Sr₂Cu₂SSeF₂ [P4mm]
functional: DFT-r2SCAN
a-axis length: 3.991 Å
c-axis lattice parameter: 8.771 Å

MnFeAl₂ [I4̄m2]
functional: DFT-r2SCAN
a-axis length: 3.663 Å
c-axis lattice parameter: 7.945 Å

Au₂Zn₂Al [P2/c], Si_Al defect, 1 in 6
functional: DFT-r2SCAN
a-axis length: 4.396 Å
b: 9.008 Å
c-axis lattice parameter: 6.331 Å
avg. dopant–NN distance (12 neighbors): 2.918 Å
volumetric strain based on volume per atom: 0.133 %

Ga8P5As3 [P3m1], Zn substituting for Ga (site 2 of 8), 1 in 24
functional: DFT-r2SCAN
a-axis length: 3.890 Å
c-axis lattice parameter: 25.78 Å
avg. dopant–NN distance (4 neighbors): 2.374 Å
volumetric strain based on volume per atom: -0.172 %

niobium oxide tribromide [P4̄2₁m]
functional: r²SCAN+D3(BJ)
a-axis length: 11.64 Å
c-axis lattice parameter: 3.893 Å
experiment: a = 11.636, c = 3.953 Å (X-ray diffraction)

Ru₆Pt [P3̄m1], Ni_Pt defect, 12.5% Ni
functional: DFT-r2SCAN
a-axis length: 2.708 Å
c-axis lattice parameter: 30.17 Å
avg. dopant–NN distance (12 neighbors): 2.708 Å
volumetric strain based on volume per atom: -0.576 %

ordered In₀.₄Al₀.₆P [Cm]
functional: DFT-r2SCAN
a-axis length: 13.20 Å
b: 3.985 Å
c-axis lattice parameter: 9.773 Å

La₉In₃N₂ [P3̄m1], O_N defect, 1 in 4
functional: DFT-r2SCAN
a-axis length: 7.265 Å
c-axis lattice parameter: 8.909 Å
avg. dopant–NN distance (6 neighbors): 2.556 Å
volumetric strain based on volume per atom: -0.488 %

Pd₇Cu₅, (100) film, about 7 Å thick ({10-10} on the underlying hexagonal axes)
functional: DFT-PBEsol
a-axis length: 4.282 Å
b: 10.39 Å
⟨d_NN⟩: 2.550 Å
distance between the outermost atomic planes: 5.502 Å

η2-AlCu [C2/m]
functional: DFT-r2SCAN
a-axis length: 11.97 Å
b: 4.067 Å
c-axis lattice parameter: 6.853 Å

BaBiSe₃ [P1̄]
functional: DFT-r2SCAN
a-axis length: 5.841 Å
b: 8.149 Å
c-axis lattice parameter: 8.359 Å

Zr₂GaSb₃ [P4̄m2]
functional: DFT-r2SCAN
a-axis length: 3.929 Å
c-axis lattice parameter: 8.781 Å

ScIn₂AlN₄ [P2/m]
functional: DFT-r2SCAN
a-axis length: 5.482 Å
b: 3.176 Å
c-axis lattice parameter: 5.487 Å

EuPtSi [P2₁3]
functional: DFT-PBEsol
a-axis length: 6.352 Å

Hf₃C₂Si [P6₃/mmc]
functional: DFT-r2SCAN
a-axis length: 3.294 Å
c-axis lattice parameter: 18.54 Å

MgIn₁₂Sn₃ [P4/mmm]
functional: DFT-r2SCAN
a-axis length: 4.498 Å
c-axis lattice parameter: 20.57 Å